Simulation summary

InGaZnO4 (IGZO) (space group No. 160), (11-20) surface, 6.6 Å thick film; GGA-PBEsol; valence band maximum below the vacuum level 6.38 eV
(11-20)-oriented AlGa4Sb5 surface (space group No. 160), 8.7 Å thick film; GGA-PBEsol; electron affinity χ 4.04 eV
TiO2 (space group P6222), (10-11) surface, 7.8 Å film; LAK; valence band maximum below the vacuum level 8.29 eV; vs experiment: TiO2 (phase not stated): ionisation energy = 7.3 eV
(100)-oriented T′-lanthanum cuprate surface (space group No. 139), 7.9 Å thick film; GGA-PBEsol; avg. NN distance r_NN 2.133 Å; slab thickness d between the centres of the outermost atoms 6.049 Å; shortest interatomic distance d_min 1.869 Å
MgZn4S5 (space group I-4), (100) surface, 12.8 Å film; r2SCAN+rVV10; electron affinity χ 4.20 eV
zinc-blende gallium phosphide (space group No. 216); GFN1-xTB (tight binding); average volume per atom 22.5 Å³/atom; vs experiment: volume = 20.24 Å³/atom (diffraction)
CoNi3Si8 (space group No. 123), Fe-on-Ni substitution (Fe_Ni) (site 1 of 2), 1/12 substitution; GGA-PBE; substitution energy -0.72 eV
C6Si5Sn (space group No. 156), Ga-on-Sn substitution (Ga_Sn), 1/4 substitution; PBE+D3(BJ) (remark: doubtful: it includes the strain energy of another functional's geometry); substitution energy -1.03 eV
InBi (space group F-43m), (110) surface, 4.8 Å film; PW91 (remark: doubtful: it includes the strain energy of another functional's geometry); E_surf 0.25 J m⁻²
FeNiSn2 (space group No. 191); GGA-PBE; net magnetic moment μ 0.52 Bohr magnetons per atom
Al2As3In (space group No. 156), Sn-on-Al substitution (Sn_Al) (site 1 of 2), biaxially strained by -1% in the (0001) plane ({111} in cubic notation), substituted fraction 1/8; GGA-PBEsol; length of lattice vector a 4.069 Å; c-axis lattice parameter 10.25 Å; mean distance between the dopant and its 4 nearest neighbours 2.642 Å; per-atom volume change ΔV/V_0 1.326 %
Co6Si6Zr (space group No. 191); PET-OMat-S (machine-learned potential); average volume per atom 12.1 Å³/atom
C2CoN2S2 (space group No. 12), nanosheet, 1 monolayer; rev-vdW-DF2; E_vac − E_F 4.83 eV
ZrTiO4 (zirconium titanate) (space group No. 11), (010) surface, 7.7 Å thick film; AM05; calculated band gap 3.72 eV; vs experiment: bulk ZrTiO4 (alloy, Pbcn): band gap = 3.65 eV (diffuse reflectance at room temperature)
Mo2S3Te (space group No. 156), Re-on-Mo substitution (Re_Mo) (next to 6 S), 1/8 substitution; r2SCAN+D3(BJ); substitution energy 1.86 eV
beta1-NiZn (space group P4/mmm); GGA-PBEsol; average volume per atom 11.5 Å³/atom; vs experiment: volume = 12.19 Å³/atom (diffraction)